Calculated properties

formula, space group, system, method, remark, result, lab value
Ag3LaZr2, #123, -, r2SCAN, -, density of states within about 0.2 eV of the Fermi energy 1.090 states/eV per atom, -
scheelite calcium wolframate, -, -, PBEsol, -, V/N 12.8 Å³ per atom, "volume = 13.04 Å³/atom (298 K, diffraction)"
Li2SiTeO6, #146, -, PET-OMat-S (machine-learned potential), -, lowest zone-center optical phonon frequency (negative if imaginary) 200.8 cm-1, -
C2H7ClN4O5, #14, P = 4 GPa, rVV10, without LO-TO splitting, highest-frequency Γ mode without LO–TO splitting 3535 cm-1, -